1. La2NP (R-3m): GGA-PBE volume per atom 22.9 Å³ per atom
2. W2RuPt (Pmm2): r²SCAN volume per atom 15.0 Å³ per atom
3. AgBi2S3Br (P21/m), +2.4% uniaxial strain along [100]: MS2 conduction-band effective mass 0.28 m_e
4. ZnAl2 (P-3m1), (0001)-plane biaxial strain: -3%: GGA-PBE (remark: doubtful: the k-mesh, or the interpolation on it, may be too coarse) length of lattice vector c 7.150 Å, crystal density 4.261 g/cc, longest Zn–neighbour distance in the first coordination sphere 2.852 Å, strain perpendicular to the (0001) plane 2.272 %
5. HfN (P6_3/mmc): GGA-PBEsol DOS near E_F (about ±0.2 eV) 0.256 states/eV per atom, Fermi-surface average of v_F 5.088 10⁵ m/s
6. TiGe (F-43m), on the lattice of SnGe: GGA-PBEsol (remark: without LO-TO splitting) top zone-centre optical mode 192 cm^-1
7. Hg2SeTe (R3m), lattice fixed to that of Cd2SeTe: PBE+D4 (remark: without LO-TO splitting) top zone-centre optical mode 164 cm^-1
8. zincblende GaN, (001)-plane biaxial strain: -1.2%: DFT-LDA strain-induced change in total energy 2.732 meV/atom, mean in-plane stress σ_∥ (positive = tensile) -3.334 GPa
9. rocksalt HgS, rock-salt (B1) input geometry: PET-OMAD-S (machine-learned potential) (remark: doubtful: it includes the strain energy of another functional's geometry) ΔE_f -0.07 eV atom⁻¹; vs experimental value: HgS (phase not stated): formation enthalpy -0.301 eV/atom (298 K)
10. InGaS2, sheet, +3% biaxial strain in its plane: PBEsol+SOC (remark: doubtful) E_vac − E_CBM 4.87 eV
11. Pb2HfSnO6 (Pmm2): MACE-MPA-0 (machine-learned potential) (remark: without LO-TO splitting) top zone-centre optical mode 709 cm^-1
12. 15R-ZnS (R3m): PET-MAD-S 1.6 (machine-learned potential) volume per atom 19.6 Å³ per atom; vs experimental value: volume 19.85 Å³/atom (15-layer polytype, diffraction)
13. W2F5 (C2/c): DFT-LDA DOS near E_F (about ±0.4 eV) 0.663 states/eV per atom
14. AgCu3O2 (R-3m), 8 GPa: GGA-PBEsol (remark: doubtful) mean electronic dielectric constant ε_∞ 10.30, long-wavelength index of refraction (isotropic average) 3.209
15. PbCdSe2 (P4/mmm), 1.5 GPa: GGA-PBEsol DOS near E_F (about ±0.2 eV) 0.175 states/eV per atom, Fermi-surface average of v_F 6.723 10⁵ m/s
16. InSc4AlSb6 (Cm): PET-OMAD-S (machine-learned potential) volume per atom 33.7 Å³ per atom